{"formula": "Hf₂YB₆", "sg": "P6/mmm, hexagonal", "xc": "PET-OMAD-S (machine-learned potential)", "shear modulus (VRH average) [GPa]": 192.5, "Young's modulus E in the Hill approximation [GPa]": 440.7, "C11 [GPa]": 490.3, "C12 [GPa]": 51.30, "C13 [GPa]": 104.7, "C33 [GPa]": 365.7}
{"formula": "GaTlSSe", "sg": "C2/m, monoclinic", "case": "+1.5% [100] uniaxial strain", "xc": "r2SCAN+rVV10", "a-axis length [Å]": 10.89, "unit-cell edge length b [Å]": 3.897, "lattice parameter c [Å]": 9.806, "volumetric mass density [g/cc]": 6.542, "⟨d_NN⟩ [Å]": 2.539, "minimum first-shell coordination distance d_min of Se [Å]": 2.665}
{"formula": "ZnAuPdLa", "sg": "R3m, rhombohedral", "xc": "SevenNet-l3i5 (machine-learned potential)", "incompressibility [GPa]": 82}
{"formula": "B2 InRh", "case": "biaxial ε_∥ = +1.6%, (110) plane", "xc": "OFR2", "cell volume per atom [A^3/atom]": 16.5, "measured": "unstrained InRh (Pm-3m): volume = 16.32 Å³/atom (diffraction)"}
{"formula": "alpha-quartz GeO₂", "case": "-1.6% [11̄00] uniaxial strain", "xc": "r2SCAN", "total (electronic + ionic) dielectric constant": 5.9, "measured": "unstrained GeO2 (P42/mnm): static permittivity = 14.5 (single crystal, in the basal plane, infrared reflectance)"}
{"formula": "Se₄O₉", "sg": "R3̄, rhombohedral", "case": "biaxial ε_∥ = -3%, (0001) plane", "xc": "MACE-MPA-0+D3(BJ) (machine-learned potential)", "total energy per atom referenced to zero strain [meV per atom]": 8.906, "half-trace of the in-plane stress tensor (compression negative) [GPa]": -3.830}
{"formula": "ZrAgGa2", "sg": "P4/mmm", "case": "at 1.5 GPa", "xc": "SG4", "N(E) within ~0.2 eV of E_F [states/eV per atom]": 0.349, "average v_F [10⁵ m/s]": 6.393}
{"formula": "AgNaSe", "sg": "Cmme, orthorhombic", "case": "with the lattice vectors of NaAgS", "xc": "rev-vdW-DF2", "theoretical direct band gap [eV]": 2.176}
{"formula": "Zn₂Mn₆CN", "sg": "Fm3̄m, cubic", "xc": "HSE06", "N(E) within ~0.4 eV of E_F [states/eV per atom]": 0.183, "electron spin polarization in an energy window around E_F [%]": -10.54, "maximum local spin moment [μB]": 3.715, "E_mix (ref. Mn₃ZnC and Mn₃ZnN, both Pm3̄m) [meV per atom]": -31.95}
{"formula": "Cu2ZnPbSe4", "sg": "I-42m", "xc": "r2SCAN", "lowest zone-centre optic mode frequency (negative when imaginary) [1/cm]": 55.90}
{"formula": "Mo₂NbSi₆", "sg": "C222, orthorhombic", "xc": "r2SCAN", "electron-phonon resistivity at 300 K [μΩ cm]": 43.7}
{"formula": "AlYO₃", "sg": "Pnma, orthorhombic", "case": "+1.2% [100] uniaxial strain", "xc": "HSE06", "theoretical direct band gap [eV]": 7.374}